First-principles data

Formula & Symmetry & Case & Theory & Remark & Result & experiment \\
\hline
ordered Mg₀.₃₇₅Zn₀.₆₂₅S₀.₁₂₅Se₀.₈₇₅ & Pm & +1.5% biaxial strain in the (010) plane & PBE0@PBE & - & calculated minimum direct energy gap 3.115 eV & - \\
Ir2PtNiSi4 & Pm & - & rSCAN & - & calculated band gap Eg 0.00 eV & - \\
rock-salt sodium bromide & Fm3̄m & - & DFT-r2SCAN & - & calculated minimum direct energy gap 5.027 eV & band gap = 7.1 eV \\
TiWO₅ & I4mm & - & DFT (LDA) & - & volume 17.0 Å^3/atom & - \\
wurtzite boron phosphide & P6₃mc & +1% biaxial strain in the (0001) plane & DFT-r2SCAN & doubtful & electron effective mass 0.34 mₑ & unstrained BP (zincblende, F-43m): electron mass = 0.67 m_e (300 K) \\
NaBiF₂Br₂ & P4mm & - & DFT-r2SCAN & - & calculated minimum direct energy gap 1.896 eV & - \\
ordered W₀.₅Mo₀.₅N & P3̄m1 & -1% biaxial strain in the (0001) plane & PET-OMat-S (machine-learned potential) & - & volume 10.0 Å^3/atom & - \\
rhombohedral bismuth triselenide & - & at 1.5 GPa & DFT-HSE06 & - & calculated band gap Eg 0.44 eV & Bi2Se3 (rhombohedral, R-3m) at ambient pressure: band gap = 0.3 eV (single crystal) \\